According to PBE, cubic ZrPtSi (space group F-43m, No. 216) has a lattice constant a of 6.130 Å. At the LDA level, orthorhombic ordered Mg0.25Cd0.75O(010) (space group Amm2, No. 38) (8.6 Å slab) shows an ionization energy of 5.68 eV. At the PBEsol level, fcc Ba(111) (7.1 Å slab) shows a work function of 2.42 eV. In the lab, Ba (phase not stated) shows a work function of 2.52 eV (average over faces, photoelectric). According to PBEsol, orthorhombic Ti2AlSi3(010) (space group Amm2, No. 38) (5.4 Å slab) has a density of states within about 0.2 eV of the Fermi level of 1.010 states/eV per atom. According to PBEsol, the (11-20) surface of α-LiGaO2 (space group R-3m) (8.7 Å film) has a mean distance to the nearest neighbour of 1.947 Å, a distance between the film's outermost nuclei of 7.294 Å and a shortest distance between two atoms of 1.834 Å. At the r2SCAN+D3(BJ) level, monoclinic ordered Sn0.25Si0.75O2 (space group C2, No. 5) (remark: doubtful: it includes the strain energy of another functional's geometry) shows a formation energy of -2.63 eV/atom. According to MACE-MPA-0 (machine-learned potential), the (11-20) surface of NiAgAl2 (space group R-3m) (4.2 Å film) has a surface energy of 1.14 J/m2. At the r2SCAN level, an arsenic atom occupying a selenium lattice site (As_Se) in trigonal Mg2SnZn3S3Se3 (space group P31m, No. 157) (on 1 of 9 sublattice sites) (remark: doubtful) shows a net spin moment of the cell of 1 μB. At the PET-OMat-S (machine-learned potential) level, orthorhombic In2B2AlSb5 (space group C2221, No. 20) shows a bulk modulus of 55 GPa. At the PBE+D3(BJ) level, the neutral selenium vacancy (V_Se) in trigonal Mo2S2SeTe (space group P3m1, No. 156) (24-atom host supercell) shows a mean outward shift of the defect site's first shell of neighbours of -0.061 Å and a largest shift of a host atom of 0.081 Å. At the PBE level, a two-dimensional structure of CdSn3O4 (remark: doubtful: a label or description may not fit the structure that was computed) shows a density of states within about 0.4 eV of the Fermi level of 0.003 states/eV per atom. At the r2SCAN level, the (110) surface of Hf4ZrC5 (space group C2/m) (9.3 Å film) shows a work function of 3.61 eV. At the PBEsol level, tetragonal NiSc (space group P4/mmm, No. 123) ((001) biaxial strain, ε_∥ = +3%) shows a lattice constant a of 3.218 Å. According to PBEsol, the neutral zinc vacancy (V_Zn) in tetragonal Zn2SiO4 (space group I-42d, No. 122) (28-atom host supercell) has a largest spin moment on one atom of 0.181 μB. At the r2SCAN level, the (11-20) surface of ZrNbC2 (space group R-3m) (6.4 Å film) shows a density of states within about 0.2 eV of the Fermi level of 0.393 states/eV per atom. According to PBE, a two-dimensional structure of In4TeSe2S has a formation energy of -0.47 eV/atom. According to PBEsol, the (010) surface of AlBN2 (space group Cm) (6.7 Å film) has a theoretical smallest direct gap of 1.926 eV. According to PBEsol, a magnesium atom occupying a titanium lattice site (Mg_Ti) in hexagonal Ti3Al (space group P63/mmc, No. 194) (-2.25% biaxial strain in the (0001) plane, 1/18 doping) has a substitution energy of 1.04 eV. At the PET-OMAD-S+D3(BJ) (machine-learned potential) level, trigonal ZrPCl (space group P3m1, No. 156) shows a volume of 21.5 Å³/atom. According to PBE, orthorhombic ordered Ta0.5Nb0.5(010) (space group Cmmm, No. 65) (13.9 Å slab) has a density of states within about 0.2 eV of the Fermi level of 1.282 states/eV per atom. At the PBE level, tetragonal ZrNbCN(110) (space group P4/mmm, No. 123) (6.9 Å slab) shows a density of states within about 0.2 eV of the Fermi level of 0.423 states/eV per atom. At the optB86b-vdW level, WAlN2 (space group P3m1) shows a theoretical band gap of 0.00 eV. At the HSE06 level, a (11-20) film of MgSe (about 8 Å thick, with Te for the outermost Se) shows a theoretical band gap of 3.56 eV. According to PBE, monoclinic TaW3Ag(010) (space group Cm, No. 8) (9.1 Å slab) has a density of states within about 0.2 eV of the Fermi level of 0.840 states/eV per atom. At the rVV10 level, alpha-SnO (remark: doubtful: it includes the strain energy of another functional's geometry) shows a formation energy of -1.45 eV/atom. In experiments on it, the formation enthalpy is -285.8 kJ/mol (298 K, Barin thermochemical tables). According to PBE, an indium atom occupying a cadmium lattice site (In_Cd) (site 1 of 3) in trigonal ordered Cd0.5Zn0.5Te (space group P3m1, No. 156) (on 1 of 9 sublattice sites) (remark: doubtful) has a substitution energy of 0.84 eV. According to r2SCAN+D3(BJ), a two-dimensional structure of rhombohedral SnZnSe2 (space group R3m, No. 160) (2L) (remark: doubtful) has an ionization energy of 4.49 eV. At the SevenNet-l3i5 (machine-learned potential) level, monoclinic ordered Mg0.2Zn0.8O (space group Cm, No. 8) shows a formation energy of -1.67 eV/atom. According to rev-vdW-DF2, an aluminum atom occupying a tin lattice site (Al_Sn) (site 1 of 3) in tetragonal CuSn3O4 (space group P4mm, No. 99) (x_Al = 8.33%) has a lattice constant a of 3.855 Å, a lattice constant c of 9.007 Å, a mean distance from the doped site to its 4 nearest neighbours of 1.835 Å and a change in volume per atom of -0.172 %. At the PBEsol level, O substituting for N (next to 4 Ga) in GaAlNP (space group P3m1) (under +0.8% of biaxial strain in the (0001) plane, 25% O) shows a theoretical gap between filled and empty levels of 0.000 eV. At the SevenNet-l3i5 (machine-learned potential) level, monoclinic InGa2AlP3As (space group Cm, No. 8) shows a formation energy of -0.39 eV/atom. At the PBE level, orthorhombic CdSb(001) (space group Pbca, No. 61) (4.4 Å slab) shows an ionization energy of 4.48 eV.